Calculated properties

When Ba3Lu4O9 (R3) is measured, the band gap is 5.64 eV (powder, diffuse reflectance). the barium lutetium oxide Ba3Lu4O9 [R3] was studied in hybrid DFT (HSE06), where its calculated least direct gap equals 5.07 eV, its density equals 8.03 g/cm³ and its energy above competing phases equals -9 meV/atom.

ordered ZnSiAs1.5P0.5 [C2] was studied in r²SCAN+rVV10, where its calculated least direct gap equals 1.36 eV.

Within r²SCANh, AgSbTe [Pnma] is found to have a calculated least direct gap of 0.21 eV, a density of 5.94 g/cm³ and an energy above competing phases of 15 meV/atom.

Experiment gives B6As (R-3m) a smallest direct gap of 3.46 eV (film, room-temperature spectroscopic ellipsometry). icosahedral boron arsenide (B6As) was studied in hybrid DFT (HSE06), where its calculated least direct gap equals 3.55 eV.

Within hybrid DFT (HSE06), the samarium indium sulfide SmInS3 [Pnma] (remark: 4f levels left out) is found to have a calculated least direct gap of 1.92 eV and a calculated band gap with spin-orbit coupling of 1.67 eV.

Experimentally, Ca3N2 (α, anti-bixbyite, Ia-3) has a band gap of 1.55 eV. Within hybrid DFT (HSE06), Ca3N2 (tricalcium dinitride) [C2/m] is found to have a calculated least direct gap of 2.48 eV.

scheelite calcium tungsten oxide was studied in hybrid DFT (HSE06), where its calculated least direct gap equals 5.69 eV.

Within hybrid DFT (HSE06), Zn2Ta2O7 [C2/m] is found to have a calculated least direct gap of 5.28 eV and a calculated band gap with spin-orbit coupling of 5.13 eV.